Simulation summary

We ran GAM on AgIrS2 in P-3m1 and found that its ΔHf is 0.01 eV atom⁻¹.
We ran HSE06 on KCoTe2 in R3m and found that its mean atomic volume is 26.4 Å^3/atom.
We ran MGGAC on Rb2PdH6 in Fm-3m and found that its CBM effective mass is 0.72 mₑ.
We ran LDA on Al2O3 in R3m (remark: doubtful: it includes the strain energy of another functional's geometry) and found that its ΔHf is -3.28 eV atom⁻¹. When Al2O3 (α, R-3c) is measured, the formation enthalpy is -1675.7 kJ/mol, or -3.4735 eV/atom.
When RbCdTlCl6 in P312 is calculated with PET-MAD-S 1.6 (machine-learned potential), the lowest zone-center optical phonon frequency (negative if imaginary) is 48.55 cm-1.
When In3YSb2S6 in Cm is calculated with rMS-RPBEl (remark: doubtful: it includes the strain energy of another functional's geometry), the ΔHf is -0.55 eV atom⁻¹.
When bixbyite In2O3 (+1.2% biaxial strain in the (001) plane) is calculated with PBEsol (remark: without LO-TO splitting), the ω_max(Γ) is 588 cm-1. When In2O3 (Ia-3) is measured, the highest zone-centre phonon is 636 cm⁻¹ (at 10 K, by Raman spectroscopy, on a single crystal).
When ZrAg5O3 in P31m is calculated with AM05, the electronic DOS in a window of about ±0.2 eV centered on the Fermi energy is 0.151 states/eV per atom, the elastic stiffness constant C11 is 109.8 GPa, the elastic stiffness constant C12 is 71.19 GPa, the elastic stiffness constant C13 is 67.21 GPa, the elastic stiffness constant C33 is 156.0 GPa and the elastic stiffness constant C44 is 10.17 GPa.
We ran LDA on CaYAgTe3 in Cmcm and found that its CBM effective mass is 0.67 mₑ.
We ran SCAN on Sr2Y2O5 in C2/m (on the lattice of Sr2Sc2O5) and found that its computed E_gap is 3.49 eV.
When Y2PdTe in R-3m is calculated with r²SCAN+SOC, the mean atomic volume is 27.1 Å^3/atom.
We ran PBEsol on KNa3SiCN4 in Cm and found that its mean atomic volume is 15.6 Å^3/atom.
We ran HSE06 on Pb3CdSnS5 in R3m (+0.5% uniaxial strain along [0001]) and found that its mean atomic volume is 24.8 Å^3/atom.
When Cu2NiO2 in R-3m is calculated with PBEsol+SOC, the electronic DOS in a window of about ±0.2 eV centered on the Fermi energy is 0.463 states/eV per atom, the maximum atom-resolved spin moment is 0.827 μB and the maximum absolute m_orb over all atomic sites is 0.059 μB.
When VMnIrPt in Pmmm is calculated with r²SCAN-L (remark: doubtful), the ΔHf is -0.48 eV atom⁻¹.
When Cd2MgHg2ZnS6 in Cm (-2% biaxial strain in the (001) plane) is calculated with HSE06, the computed E_gap is 1.83 eV.
When HfTiNb8 in Cmmm (+3% biaxial strain in the (010) plane) is calculated with HSE06, the mean atomic volume is 18.6 Å^3/atom.
When KTlSeS in Ima2 is calculated with MS-B86bl, the computed E_gap is 1.65 eV.
We ran MGGAC on MgZn4Se2Te3 in I-4m2 (+1.2% uniaxial strain along [001]) and found that its computed E_gap is 2.45 eV.
When BaAsO3 in Fm-3m is calculated with HSE06, the computed E_gap is 1.41 eV.
When Hf2ScN in P63/mmc is calculated with PBEsol, the lowest zone-center optical phonon frequency (negative if imaginary) is 37.24 cm-1.
We ran CHGNet 0.3.0 (machine-learned potential) on L12 TiPd3 in Pm-3m (-3% uniaxial strain along [111]) (remark: without LO-TO splitting) and found that its ω_max(Γ) is 174 cm-1.
We ran PBEsol on Sc3Se2S2 in C2/m (+1% biaxial strain in the (001) plane) and found that its computed E_gap is 0.00 eV.
We ran rVV10 on NiSbTe in P3m1 and found that its electronic DOS in a window of about ±0.2 eV centered on the Fermi energy is 0.428 states/eV per atom and its ⟨vF⟩ is 7.194 10⁵ m/s.